We ran r2SCAN meta-GGA on NiAlSi (F-43m) and found that its 800 nm reflectivity contrast between light polarizations is 0 points.
We ran r2SCAN's bands fitted to HSE06's (with spin-orbit coupling) on ScInSe$_{2}$ (R$\bar{3}$m, rhombohedral) (temperature: 600, bands: hse06, doping: 19) and found that its HSE06+SOC band gap of the bands used (negative for band overlap) is 0.44 eV.
When Ag$_{7}$TlSe (I4/mmm, tetragonal) is calculated with r2SCAN+rVV10, the bulk modulus B$_{0}$ is 67 GPa.
We ran DFT-LDA on InPS4 (I-4) and found that its density is 3.36 g/cm³ and its energy relative to competing phases is 4 meV per atom. Experiment gives InPS4 (I-4) a density of 3.177 g/cm³ (tetragonal, calculated from X-ray cell).
When LiBO$_{2}$ (I$\bar{4}$2d, tetragonal) (temperature: 300) is calculated with HSE06 hybrid DFT, the c-axis lattice thermal conductivity at 300 K from the Boltzmann transport equation with HSE06 is 38.12 W m-1 K-1.
When Fe4Ni6Pt3 (I-43m) is calculated with r2SCAN meta-GGA, the bulk modulus B$_{0}$ is 207 GPa.
We ran r2SCAN meta-GGA on KNa3Ta4Si8O28 (P1) and found that its computed energy band gap is 4.45 eV.
When Pt2HgSb (Pbcm) is calculated with phonons alone in r2SCAN, at 300 K, the r2SCAN electron mean free path at 300 K is 11.3 nm.
When Mg$_{5}$Ag$_{2}$P$_{4}$(110) (I$\bar{4}$2m, tetragonal) is calculated with r2SCAN meta-GGA, the specific surface energy is 0.78 J m⁻².
We ran HSE06 hybrid DFT on MgGeO$_{3}$ (R3c, rhombohedral) and found that its computed E$_{g}$ (direct) is 4.81 eV, its density is 5.12 g/cm³ and its energy relative to competing phases is 87 meV per atom. As measured, MgGeO3 (Pbca) has an optical gap of 5.68 eV (polycrystal, 295 K, diffuse reflectance). As measured, MgGeO3 (ilmenite, R-3) has a density of 4.97 g/cm³.
When SrLaOs$_{2}$Ir$_{2}$Si$_{4}$ (C222, orthorhombic) is calculated with r2SCAN meta-GGA, the net magnetization is 0.00 μB/atom.
When LiGaAs$_{4}$ (F222, orthorhombic) is calculated with r2SCAN+rVV10 with independent particles and G0W0's gap, at 589 nm, the birefringence Δn at 589 nm for a photon energy below the direct gap is 0.740 and the n at 589 nm (for ħω < direct E$_{g}$) is 4.05.
When CaBeGe (I4$_{1}$md, tetragonal) is calculated with r2SCAN meta-GGA, the density is 3.51 g/cm³, the energy relative to competing phases is 85 meV per atom, the E$_{coh}$ per atom is 3.68 eV per atom and the density of states at the Fermi energy is 0.32 per eV per atom.
When CuS (F-43m) is calculated with r2SCAN meta-GGA, the shear modulus of elasticity is 18 GPa and the modulus of elasticity in tension is 51 GPa.
When wurtzite BeTe (P6$_{3}$mc, hexagonal) is calculated with r2SCAN meta-GGA, the heat of formation is -0.46 eV per atom.
We ran r2SCAN meta-GGA on BiAuO$_{2}$ (C2/c, monoclinic) and found that its density is 9.43 g/cm³ and its E$_{coh}$ per atom is 3.57 eV per atom.
When MgV$_{2}$O$_{6}$ (C2/m, monoclinic) (temperature: 300) is calculated with Boltzmann equation in PET-MAD, on a structure that the potential relaxed and DFT didn't, the directionally averaged lattice contribution to the thermal conductivity at 300 K (MLFF + BTE) is 4.53 W m-1 K-1, the largest eigenvalue of the κ$_{l}$ tensor at 300 K (MLIP + BTE) is 6.14 W m-1 K-1, the lowest directional lattice thermal conductivity at 300 K from the Boltzmann transport equation with a machine-learning interatomic potential is 3.14 W m-1 K-1, the κ$_{L}$ anisotropy (max/min) at 300 K from the phonon BTE with an ML potential is 1.95, the average isotopically pure lattice thermal conductivity at 300 K (BTE, machine-learning potential) is 4.54 W m-1 K-1 and the mean relative phonon linewidth at 300 K (BTE, machine-learning potential) is 3.88 %.
We ran r2SCAN meta-GGA on LiY$_{2}$Mg$_{2}$AlB$_{12}$(111) (Pmm2, orthorhombic) and found that its specific surface energy is 1.93 J m⁻².
We ran G0W0@r2SCAN on ZrAg2 (I4/mmm) (start: r²SCAN) and found that its G0W0 electron lifetime at 2 eV is 3.5 fs, its electron IMFP at 2 eV (G0W0) is 1.3 nm, its G0W0 hole lifetime at 2 eV is 5.8 fs, its hole λ$_{inel}$ (2 eV, G₀W₀) is 3.1 nm and its electron IMFP at 5 eV (G0W0) is 0.6 nm.
We ran Boltzmann equation in r2SCAN on SnCaN2 (R-3m) (temperature: 300) and found that its average lattice thermal conductivity at 300 K from the Boltzmann transport equation with r2SCAN is 16.43 W m-1 K-1, its lowest directional κ$_{L}$ at 300 K (r2SCAN, phonon BTE) is 12.52 W m-1 K-1, its κ$_{ph}$ anisotropy ratio (max/min, 300 K, r2SCAN-BTE) is 1.47, its mean fractional phonon linewidth at T = 300 K from r²SCAN Boltzmann transport calculations is 1.71 % and its ratio of coherence conductivity κ$_{c}$ to total lattice thermal conductivity κ$_{L}$ at 300 K (BTE with the r2SCAN functional) is 1.25 %.
When ordered BaHf$_{0.5}$Zr$_{0.5}$O$_{3}$ (Fm$\bar{3}$m, cubic) is calculated with r2SCAN, Reuss's bound at 300 K, the B$_{R}$ (300 K, r2SCAN) is 162.3 GPa.
We ran r2SCAN meta-GGA on Ta$_{2}$Zn$_{3}$Al$_{14}$Ge (R$\bar{3}$m, rhombohedral) and found that its net magnetization is 0.00 μB/atom.
When Ti$_{16}$Co$_{13}$ (I$\bar{4}$3m, cubic) is calculated with r2SCAN meta-GGA, the density is 6.47 g/cm³, the energy relative to competing phases is 215 meV per atom, the E$_{coh}$ per atom is 4.85 eV per atom and the density of states at the Fermi energy is 0.90 per eV per atom.
When CdTiO$_{3}$ (Pnma, orthorhombic) is calculated with HSE06, on the structure from r2SCANh, of the electrons alone, at long wavelengths, the HSE06 refractive index is 2.386 and the HSE06 birefringence is 0.017.